Calculated properties

PBE0@PBE predicts that Al5YN6 in P-3m1, trigonal (on the lattice of YGa5N6) has a calculated E_g^dir of 3.482 eV.

GFN1-xTB (tight binding) predicts that GeSi4C5 in I-4m2 has a calculated E_g^dir of 2.292 eV.

Experiment gives unstrained K2PdCl4 (P4/mmm) an optical gap of 1.83 eV (single crystal, 8 K, optical absorption). HSE06 gives K2PdCl4 in P4/mmm (+1.2% biaxial strain in the (100) plane) a calculated E_g^dir of 2.878 eV.

HSE06@PBE gives Zn5MgO6 in P3m1, trigonal a calculated E_g^dir of 2.802 eV.

As measured, unstrained CdTeMoO6 (tetragonal, P-421m) has a band gap of 3.59 eV. HSE06@PBE gives CdTeMoO6 in P-42_1m, tetragonal (-3% biaxial strain in the (001) plane) a calculated E_g^dir of 4.534 eV.

HSEsol gives SrSnS3 in Pnma (+1.5% uniaxial strain along [100]) (remark: doubtful: the step to a band edge, which was taken from another method's bands, may not hold here) a calculated E_g^dir of 1.881 eV.

HSE03 predicts that SnTiS4 in I-4, tetragonal (+3% uniaxial strain along [001], other dimensions held) has a calculated E_g^dir of 1.907 eV.

HSE06 predicts that ordered Ga0.4Al0.6As in R3m, rhombohedral has a calculated E_g^dir of 2.144 eV.

Experiment gives unstrained Be2KBO3F2 (R32) an optical gap of 8.43 eV (UV absorption edge). GW (G₀W₀@PBE) predicts that KBBF (Be2KBO3F2) (-2.25% biaxial strain in the (0001) plane) has a calculated E_g^dir of 8.903 eV.

HSE06 predicts that AlGa2As3 in P3m1, trigonal (on the lattice of Ga2AlP3) has a calculated E_g^dir of 2.559 eV.

HSE06 predicts that arsenic pentachloride in P2_1/c, monoclinic has a calculated E_g^dir of 2.864 eV.

r²SCAN predicts that Zr3SnPb2O9 in P-3m1, trigonal has a calculated E_g^dir of 2.644 eV.